DFT results

| formula | symmetry | case | theory | remark | result | experimental value |
|---|---|---|---|---|---|---|
| trirubidium phosphide | No. 194 | - | LDA | - | ΔHf -0.24 eV/atom | - |
| PbSnSi4C2Ge4 | No. 8 | - | LDA | - | calculated band gap 0.00 eV | - |
| AlYOSe2 | No. 129 | - | GGA-PBEsol | - | lowest zone-center optical phonon frequency (negative if imaginary) -102.2 cm^-1 | - |
| TaMoN2 | Pmn21 | - | r²SCAN | - | theoretical density 10.19 g/cm³; average nearest-neighbour interatomic distance 1.970 Å; cell parameter a 3.196 Å; unit-cell parameter b 5.168 Å; c-axis lattice parameter 6.016 Å; average Mo-site bond length (4 nearest neighbors) 2.029 Å | - |
| CrK2H5 | No. 123 | - | mBEEF | doubtful: it includes the strain energy of another functional's geometry | ΔHf -0.26 eV/atom | - |
| GaPt2Si | No. 123 | - | MS2 | - | DOS near EF (about ±0.2 eV) 0.323 states/eV per atom; average vF 8.183 10⁵ m/s | - |
| Cu2ZrHf | No. 99 | - | LDA | - | ΔHf -0.16 eV/atom | - |
| LaPtZnAl2 | I4mm | - | GGA-PBEsol | - | resistivity–mean free path product in the basal plane 11.12 10⁻¹⁶ Ω m²; ρλ along the c-axis 21.29 10⁻¹⁶ Ω m²; ν (Hill average) 0.324; vL (polycrystal) 4.405 km/s; transverse acoustic velocity vT in polycrystalline form 2.249 km/s; elastic Debye temperature θD 279.1 K | - |
| PtNb7 | No. 139 | lattice parameters set to V7Pt values | HSE | - | DOS near EF (about ±0.2 eV) 0.560 states/eV per atom | - |
| LiNiBa2 | No. 160 | - | PBEsol+DMFT | - | largest paramagnetic-state d-shell local moment at long times 0.049 μB; highest instantaneous on-site magnetic moment of the d electrons 0.844 μB; quasi-particle mass in units of the bare band mass 1.065 | - |
| In4AlGaP2As4 | Cm | +1.5% biaxial strain in the (001) plane, other dimensions held | PET-MAD-S 1.6+D3(BJ) (machine-learned potential) | - | lowest zone-center optical phonon frequency (negative if imaginary) 46.68 cm^-1 | - |
| In5B2NSb6 | R3m | - | GGA-PBEsol | - | ΔHf 0.29 eV/atom | - |
| W3Nb2TaC3 | No. 156 | - | r²SCAN | - | room-temperature resistivity 19.0 μΩ·cm | - |
| AgSrSCl | No. 129 | -1.2% uniaxial deformation along [001] | r2SCAN+D3(BJ)-ATM | without LO-TO splitting | highest optical phonon frequency at Γ 276 cm^-1 | - |
| Ni6Ga4AlSn | I4/mmm | - | BLYP | - | calculated band gap 0.00 eV | - |
| SnMgPAs | No. 160 | - | GGA-PBEsol | - | Hill shear modulus 20.22 GPa; Hill-averaged Young's modulus 53.49 GPa; elastic stiffness coefficient c11 91.06 GPa; elastic stiffness coefficient c12 43.59 GPa; elastic stiffness coefficient c13 26.96 GPa; elastic stiffness coefficient c33 79.27 GPa | - |
| CdH4O2Br2 | No. 12 | lattice parameters set to MgH4O2Br2 values | evGW@r2SCAN | - | calculated min. direct gap 6.821 eV | - |
| AuMg2N | No. 160 | - | r²SCAN | - | ΔHf -0.70 eV/atom | - |
| Ca2KRbAs2 | No. 99 | - | GGA-PBEsol | without LO-TO splitting | highest optical phonon frequency at Γ 224 cm^-1 | - |
| half-Heusler yttrium platinum antimonide | - | - | r2SCAN0 | - | calculated min. direct gap 1.564 eV | band gap = 0.16 eV (high-temperature resistivity) |
| MgHgSn2As2P2 | C2 | - | HSEsol | - | volume per atom 25.8 Å³/atom | - |
| VTi | No. 74 | - | HSE | doubtful: the cell's symmetry or starting geometry may have kept it from a lower structure | ΔHf 0.05 eV/atom | - |
| SiSSe | No. 12 | at p = 4 GPa | HSE06+D3 | - | calculated min. direct gap 3.466 eV | - |
| LaRu2SiAs | I4mm | - | r²SCAN | - | volume per atom 18.2 Å³/atom | - |